First-principles data

When hexagonal gadolinium sesquioxide in P-3m1, No. 164 is calculated with r²SCAN (remark: doubtful: it includes the strain energy of another functional's geometry), the formation energy from the elements is -3.73 eV atom⁻¹. Measurements on Gd2O3 (phase not stated) find a formation enthalpy of -1816 kJ/mol (from heat of combustion of Gd metal, per Gd atom).

We ran PBEsol+SOC on Mo4AuGeC2 in P-6m2, No. 187 and found that its density of states N(E) averaged over approximately EF ± 0.2 eV is 0.583 states/eV per atom.

We ran GGA-PBEsol on EuCa6 in R-3, No. 148 ((0001)-plane biaxial strain: +2.4%) (remark: doubtful: the average over energy may be far from the value at the Fermi level itself, and can even change the other way) and found that its density of states N(E) averaged over approximately EF ± 0.2 eV is 1.417 states/eV per atom.

We ran GGA-PBEsol on RePd5Sn in P4/mmm, No. 123 and found that its density of states N(E) averaged over approximately EF ± 0.2 eV is 0.917 states/eV per atom.

When Sr2Au3AlPb4 in P-4m2, No. 115 is calculated with r²SCAN, the formation energy from the elements is -0.41 eV atom⁻¹.

When CoNi2Si4 in R-3m, No. 166 is calculated with GGA-PBEsol, the elastic stiffness c33 is 338.2 GPa, the elastic stiffness c44 is 112.5 GPa, the Poisson's ratio from the Hill-averaged bulk and shear moduli is 0.336, the vL (polycrystal) is 6.994 km s⁻¹, the transverse wave speed cT in a polycrystalline solid is 3.474 km s⁻¹ and the Debye temperature from elastic constants is 498.4 K.

When Cs2KInCl4 in Cm, No. 8 is calculated with SevenNet-0 (machine-learned potential), the arithmetic mean of the Voigt and Reuss shear moduli is 3.62 GPa, the VRH Young's modulus is 9.48 GPa, the Poisson's ratio from the Hill-averaged bulk and shear moduli is 0.310, the vL (polycrystal) is 2.102 km s⁻¹, the transverse wave speed cT in a polycrystalline solid is 1.103 km s⁻¹ and the Debye temperature from elastic constants is 108.1 K.

We ran PET-OMat-S (machine-learned potential) on WCo4Al5 in P4/mmm, No. 123 and found that its K0 is 182 GPa.

When YSc2AlN4 in C2/m, No. 12 is calculated with SCAN, the directional harmonic mean hole mass ⟨1/mh*⟩⁻¹ is 0.418 m_0.

When PdTl6 in P4/mmm is calculated with TPSS, the density of states N(E) averaged over approximately EF ± 0.2 eV is 0.551 states/eV per atom.

When In3AlP3As in P3m1 (-0.75% biaxial strain in the (0001) plane) is calculated with TASK, the calculated minimum direct band gap is 1.725 eV.

When RuFeP4 in P2/m is calculated with rMS-RPBEl, the me* is 1.06 m_0.

When La2LuAlO6 in I4/m, No. 87 is calculated with r²SCAN, the formation energy from the elements is -3.68 eV atom⁻¹.

We ran GGA-PBEsol on SrCaCu2F8 in I422 and found that its atomic volume is 13.3 Å3/atom.

When MgPtGa in P-6m2, No. 187 is calculated with HSE06, the density of states N(E) averaged over approximately EF ± 0.2 eV is 0.217 states/eV per atom and the average band velocity magnitude at EF is 10.81 10⁵ m/s.

We ran HSE06 on Ca2HgO2I2 in C2/m, No. 12 and found that its calculated VBM–CBM gap is 3.28 eV.

When CH3F in P21/c (at 4 GPa) is calculated with rVV10 (remark: doubtful: the cells may differ in a second way, such as a distortion that only some of them made, so their differences needn't come from the stated change), the atomic volume is 7.2 Å3/atom.

When Na4Y2ScInS8 in C2/m, No. 12 ((100)-plane biaxial strain: +2%) is calculated with HSE06, the photon energy at which the absorption coefficient reaches 10 μm⁻¹ is 3.495 eV, the reflectance at 589 nm is 17.60 %, the optical constant n at 589 nm is 2.445, the k at 589 nm is 0.003, the optical constant n at 193 nm is 2.623 and the k at 193 nm is 1.307.

We ran WC on CoPtAl2 in P2_1, No. 4 (uniaxial strain ε = +1.5% along [100]) and found that its net spin moment is 0.14 μB/atom.

When PtRu in R-3m, No. 166 is calculated with MS2, the calculated VBM–CBM gap is 0.00 eV.

We ran r²SCAN on Al3Te2Se2 in C2/m, No. 12 (using the Sc3Te2Se2 cell parameters) and found that its mean nearest-neighbour distance is 2.623 angstrom and its mean bond length between the Al site and its 6 nearest neighbours is 2.790 angstrom.

When MoIrNi in P2_1/m, No. 11 is calculated with SevenNet-l3i5 (machine-learned potential) (remark: doubtful: it relaxed to a cell whose proportions differ from the given one's by over 8%), the atomic volume is 13.6 Å3/atom.

When La2Rh2PdSn3 in Amm2 (-1% biaxial strain in the (001) plane) is calculated with r²SCAN, the density of states N(E) averaged over approximately EF ± 0.2 eV is 0.560 states/eV per atom, the strain energy is 1.844 meV per atom and the mean in-plane stress σ∥ (positive = tensile) is -1.239 GPa.

We ran HSE06 on rock-salt KBr in Fm-3m (+1.5% uniaxial strain along [111]) and found that its calculated minimum direct band gap is 5.514 eV. In experiments on unstrained KBr (Fm-3m), the band gap is 7.5 eV.

When trirutile lithium hexafluorotitanate ((100) in-plane biaxial strain of +2.4%, no out-of-plane cell relaxation) is calculated with HSE12, the calculated minimum direct band gap is 7.334 eV.

We ran optB86b-vdW on C6H22N2O6P2 in P21/c (remark: doubtful: it includes the strain energy of another functional's geometry) and found that its formation energy from the elements is -0.66 eV atom⁻¹.

We ran HSE06+D3 on C4H6I2N2Zn in Cmcm and found that its a is 8.761 angstrom, its b is 11.26 angstrom, its length of lattice vector c is 10.75 angstrom, its D_calc is 2.514 g cm⁻³, its mean nearest-neighbour distance is 1.363 angstrom and its shortest bond length from N to its first coordination sphere is 1.148 angstrom. In the lab, C4H6I2N2Zn (Cmcm) shows a = 8.705, b = 11.391, c = 10.512 Å (220 K, diffraction, on the paper's own axes).

We ran revTPSS on Mg2GeTe4 in I-42m and found that its directional harmonic mean hole mass ⟨1/mh*⟩⁻¹ is 0.603 m_0.

When Ba6IrO in P-31m, No. 162 is calculated with r²SCAN, the elastic stiffness c33 is 45.10 GPa, the elastic stiffness c44 is 2.40 GPa, the Poisson's ratio from the Hill-averaged bulk and shear moduli is 0.338, the vL (polycrystal) is 2.033 km s⁻¹, the transverse wave speed cT in a polycrystalline solid is 1.007 km s⁻¹ and the Debye temperature from elastic constants is 92.37 K.

We ran r2SCAN+D3(BJ)-ATM on Hf3AuN in Pm-3m, No. 221 ((110)-plane biaxial strain: +1%) and found that its density of states N(E) averaged over approximately EF ± 0.2 eV is 0.501 states/eV per atom, its strain energy is 3.205 meV per atom and its mean in-plane stress σ∥ (positive = tensile) is 3.071 GPa.

We ran r²SCAN on LiLa2NbO6 in P2_1/c, No. 14 ((001)-plane biaxial strain: -1.2%) and found that its strain energy is 2.229 meV per atom and its mean in-plane stress σ∥ (positive = tensile) is -2.114 GPa.

When CeScNi2Bi2 in P-4m2 is calculated with GGA-PBEsol, the atomic volume is 21.4 Å3/atom.